DFT results

rev-vdW-DF2 run on hexagonal boron monoselenide (BSe) in P63/mmc finished: volume = 13 Å³/atom
SevenNet-l3i5 (machine-learned potential) run on BiPO4 in Cmcm finished: volume = 14 Å³/atom; vs lab value: BiPO4 (P21/m): volume 13.44 Å³/atom (diffraction)